HSE06 hybrid DFT predicts that the silver gallium tin selenide AgGaSnSe4 (I-4) has a highest vibration at Γ, without the longitudinal shift, in HSE06 of 249 cm⁻¹, a strength of the strongest infrared line in HSE06 of 392 km/mol per formula unit, a strength per volume of all the infrared lines in HSE06 of 5.65 km/mol per Å³, a share of the strongest infrared line in the strength of all, in HSE06 of 36 % and a frequency of the strongest infrared line in HSE06 of 229 cm⁻¹.
HSE06+D3 gives GeO3Pb (R-3) a highest vibration at Γ, without the longitudinal shift, in HSE06 of 743 cm⁻¹, a share of the strongest infrared line in the strength of all, in HSE06 of 56 %, a strength of the strongest infrared line in HSE06 of 2369 km/mol per formula unit, a strength per volume of all the infrared lines in HSE06 of 57.49 km/mol per Å³ and a frequency of the strongest infrared line in HSE06 of 491 cm⁻¹.
HSE06 hybrid DFT gives the rubidium terbium cadmium telluride RbTbCdTe3 (Cmcm) a highest vibration at Γ, without the longitudinal shift, in HSE06 of 166 cm⁻¹, a scattering efficiency of the strongest Raman line above 50 cm⁻¹ in HSE06 of 618.0 10⁻⁹ per cm and steradian, a scattering efficiency of all the Raman lines above 50 cm⁻¹, longitudinal ones aside, in HSE06 of 1668.8 10⁻⁹ per cm and steradian, a share of the strongest Raman line in the spectrum's area, in HSE06 of 37 % and a frequency of the strongest Raman line in HSE06 of 124 cm⁻¹.
HSE06 hybrid DFT predicts that the indium gallium telluride InGaTe3 (Cc) has a highest vibration at Γ, without the longitudinal shift, in HSE06 of 226 cm⁻¹, a strength of the strongest infrared line in HSE06 of 151 km/mol per formula unit, a strength per volume of all the infrared lines in HSE06 of 4.40 km/mol per Å³, a share of the strongest infrared line in the strength of all, in HSE06 of 20 % and a frequency of the strongest infrared line in HSE06 of 170 cm⁻¹.
HSE06 hybrid DFT gives the magnesium zirconium oxide Mg2ZrO4 (C2/m) a highest vibration at Γ, without the longitudinal shift, in HSE06 of 728 cm⁻¹, a scattering efficiency of the strongest Raman line above 50 cm⁻¹ in HSE06 of 25.5 10⁻⁹ per cm and steradian, a scattering efficiency of all the Raman lines above 50 cm⁻¹, longitudinal ones aside, in HSE06 of 82.0 10⁻⁹ per cm and steradian, a share of the strongest Raman line in the spectrum's area, in HSE06 of 31 % and a frequency of the strongest Raman line in HSE06 of 407 cm⁻¹.
HSE06+D3 gives Cu2GeSe2Te (Cmc2_1) a highest vibration at Γ, without the longitudinal shift, in HSE06 of 304 cm⁻¹, a share of the strongest infrared line in the strength of all, in HSE06 of 23 %, a strength of the strongest infrared line in HSE06 of 125 km/mol per formula unit and a strength per volume of all the infrared lines in HSE06 of 4.04 km/mol per Å³.
HSE06 hybrid DFT gives the cesium copper oxide CsCu3O2 (P-3m1) (remark: relaxed again to a volume 8% larger than its try's) a highest vibration at Γ, without the longitudinal shift, in HSE06 of 610 cm⁻¹, a strength of the strongest infrared line in HSE06 of 503 km/mol per formula unit, a strength per volume of all the infrared lines in HSE06 of 4.95 km/mol per Å³, a share of the strongest infrared line in the strength of all, in HSE06 of 75 % and a frequency of the strongest infrared line in HSE06 of 595 cm⁻¹.
HSE06 hybrid DFT gives the yttrium copper oxide Y3CuO6 (P-1) a highest vibration at Γ, without the longitudinal shift, in HSE06 of 650 cm⁻¹, a strength of the strongest infrared line in HSE06 of 1578 km/mol per formula unit, a strength per volume of all the infrared lines in HSE06 of 60.17 km/mol per Å³, a share of the strongest infrared line in the strength of all, in HSE06 of 20 % and a frequency of the strongest infrared line in HSE06 of 338 cm⁻¹.
When BiVO4 (I41/amd) is measured, the highest zone-centre phonon is 858 cm⁻¹ (Raman). HSE06 hybrid DFT gives tetragonal zircon BiVO4 (I41/amd) a highest vibration at Γ, without the longitudinal shift, in HSE06 of 904 cm⁻¹, a strength of the strongest infrared line in HSE06 of 3822 km/mol per formula unit, a strength per volume of all the infrared lines in HSE06 of 101.48 km/mol per Å³, a share of the strongest infrared line in the strength of all, in HSE06 of 44 % and a frequency of the strongest infrared line in HSE06 of 751 cm⁻¹.
HSE06+D3 gives Cu3SbSe3 (Pnma) a highest vibration at Γ, without the longitudinal shift, in HSE06 of 248 cm⁻¹, a scattering efficiency of the strongest Raman line above 50 cm⁻¹ in HSE06 of 7737.0 10⁻⁹ per cm and steradian, a share of the strongest Raman line in the spectrum's area, in HSE06 of 21 % and a scattering efficiency of all the Raman lines above 50 cm⁻¹, longitudinal ones aside, in HSE06 of 36934.1 10⁻⁹ per cm and steradian.
When HfO2 (monoclinic, P21/c) is measured, the highest zone-centre phonon is 774 cm⁻¹ (highest Raman-active mode, Raman spectroscopy). HSE06+D3 predicts that orthorhombic-I HfO2 (Pbca) has a highest vibration at Γ, without the longitudinal shift, in HSE06 of 806 cm⁻¹, a scattering efficiency of the strongest Raman line above 50 cm⁻¹ in HSE06 of 79.8 10⁻⁹ per cm and steradian, a share of the strongest Raman line in the spectrum's area, in HSE06 of 22 %, a scattering efficiency of all the Raman lines above 50 cm⁻¹, longitudinal ones aside, in HSE06 of 364.8 10⁻⁹ per cm and steradian and a frequency of the strongest Raman line in HSE06 of 381 cm⁻¹.
HSE06 hybrid DFT predicts that ZnSc2O4 (Fd-3m) has a highest vibration at Γ, without the longitudinal shift, in HSE06 of 639 cm⁻¹, a strength of the strongest infrared line in HSE06 of 4672 km/mol per formula unit, a strength per volume of all the infrared lines in HSE06 of 73.90 km/mol per Å³, a share of the strongest infrared line in the strength of all, in HSE06 of 76 % and a frequency of the strongest infrared line in HSE06 of 337 cm⁻¹.
Experiment gives ZrO2 (P42/nmc) a highest zone-centre phonon of 648 cm⁻¹ (tetragonal, powder, Raman spectroscopy). HSE06 hybrid DFT gives the zirconium oxide ZrO2 (P4_2/nmc) a highest vibration at Γ, without the longitudinal shift, in HSE06 of 660 cm⁻¹, a strength of the strongest infrared line in HSE06 of 1887 km/mol per formula unit, a strength per volume of all the infrared lines in HSE06 of 111.45 km/mol per Å³, a share of the strongest infrared line in the strength of all, in HSE06 of 51 % and a frequency of the strongest infrared line in HSE06 of 440 cm⁻¹.
HSE06 hybrid DFT predicts that the zinc titanium oxide Zn2Ti3O8 (P4_332) has a highest vibration at Γ, without the longitudinal shift, in HSE06 of 756 cm⁻¹, a strength of the strongest infrared line in HSE06 of 3870 km/mol per formula unit, a strength per volume of all the infrared lines in HSE06 of 105.08 km/mol per Å³ and a share of the strongest infrared line in the strength of all, in HSE06 of 25 %.
HSE06 hybrid DFT predicts that the gallium aluminum phosphide GaAl2P3 (Cc) has a highest vibration at Γ, without the longitudinal shift, in HSE06 of 448 cm⁻¹, a strength of the strongest infrared line in HSE06 of 730 km/mol per formula unit, a strength per volume of all the infrared lines in HSE06 of 22.14 km/mol per Å³, a share of the strongest infrared line in the strength of all, in HSE06 of 27 % and a frequency of the strongest infrared line in HSE06 of 442 cm⁻¹.
Measurements on MgTi2O5 (Cmcm) find a highest zone-centre phonon of 784 cm⁻¹ (at room temperature, by Raman spectroscopy, on a powder). HSE06 hybrid DFT gives karrooite (MgTi2O5) (Cmcm) a highest vibration at Γ, without the longitudinal shift, in HSE06 of 801 cm⁻¹, a strength of the strongest infrared line in HSE06 of 3256 km/mol per formula unit, a strength per volume of all the infrared lines in HSE06 of 123.49 km/mol per Å³, a share of the strongest infrared line in the strength of all, in HSE06 of 29 % and a frequency of the strongest infrared line in HSE06 of 416 cm⁻¹.
Experiment gives GaP (F-43m) a highest zone-centre phonon of 364.2 cm⁻¹ (far-infrared ellipsometry). HSE06 hybrid DFT predicts that zinc-blende GaP (F-43m) has a highest vibration at Γ, without the longitudinal shift, in HSE06 of 362 cm⁻¹, a scattering efficiency of the strongest Raman line between 150 and 450 cm⁻¹ in HSE06 of 580.2 10⁻⁹ per cm and steradian, a scattering efficiency of all the Raman lines between 150 and 450 cm⁻¹, longitudinal ones aside, in HSE06 of 580.2 10⁻⁹ per cm and steradian, a share of the strongest Raman line between 150 and 450 cm⁻¹ in the spectrum's area, in HSE06 of 100 % and a strongest Raman line between 150 and 450 cm⁻¹ in HSE06 of 362 cm⁻¹.
HSE06 hybrid DFT predicts that Sr2GaSbO6 (I4/m) has a highest vibration at Γ, without the longitudinal shift, in HSE06 of 800 cm⁻¹, a strength of the strongest infrared line in HSE06 of 1738 km/mol per formula unit, a strength per volume of all the infrared lines in HSE06 of 63.14 km/mol per Å³ and a share of the strongest infrared line in the strength of all, in HSE06 of 23 %.
HSE06 hybrid DFT gives pyrochlore Lu2O7V2 a highest vibration at Γ, without the longitudinal shift, in HSE06 of 791 cm⁻¹.
HSE06 hybrid DFT gives Bi2O2S3Sr2 (C2/m) a highest vibration at Γ, without the longitudinal shift, in HSE06 of 591 cm⁻¹, a strength of the strongest infrared line in HSE06 of 1459 km/mol per formula unit, a strength per volume of all the infrared lines in HSE06 of 33.17 km/mol per Å³ and a share of the strongest infrared line in the strength of all, in HSE06 of 21 %.
HSE06+D3 predicts that the scandium indium selenide ScInSe3 (Cmc2_1) has a highest vibration at Γ, without the longitudinal shift, in HSE06 of 295 cm⁻¹, a share of the strongest infrared line in the strength of all, in HSE06 of 29 %, a strength of the strongest infrared line in HSE06 of 518 km/mol per formula unit, a strength per volume of all the infrared lines in HSE06 of 14.58 km/mol per Å³ and a frequency of the strongest infrared line in HSE06 of 209 cm⁻¹.
HSE06 hybrid DFT predicts that the barium lanthanum bismuth oxide Ba2LaBiO6 (C2/m) has a highest vibration at Γ, without the longitudinal shift, in HSE06 of 665 cm⁻¹, a strength of the strongest infrared line in HSE06 of 1186 km/mol per formula unit, a strength per volume of all the infrared lines in HSE06 of 50.65 km/mol per Å³, a share of the strongest infrared line in the strength of all, in HSE06 of 14 % and a frequency of the strongest infrared line in HSE06 of 512 cm⁻¹.
HSE06+D3 gives Ag2S2SnTe (Cmc2_1) a highest vibration at Γ, without the longitudinal shift, in HSE06 of 380 cm⁻¹, a share of the strongest infrared line in the strength of all, in HSE06 of 26 %, a strength of the strongest infrared line in HSE06 of 288 km/mol per formula unit, a strength per volume of all the infrared lines in HSE06 of 7.01 km/mol per Å³ and a frequency of the strongest infrared line in HSE06 of 380 cm⁻¹.
When Mg2Si (Fm-3m) is measured, the highest zone-centre phonon is 267 cm⁻¹ (at 300 K). HSE06 hybrid DFT gives the magnesium silicide Mg2Si (Fm-3m) a highest vibration at Γ, without the longitudinal shift, in HSE06 of 282 cm⁻¹, a strength of the strongest infrared line in HSE06 of 2251 km/mol per formula unit, a strength per volume of all the infrared lines in HSE06 of 35.37 km/mol per Å³, a share of the strongest infrared line in the strength of all, in HSE06 of 100 % and a frequency of the strongest infrared line in HSE06 of 282 cm⁻¹.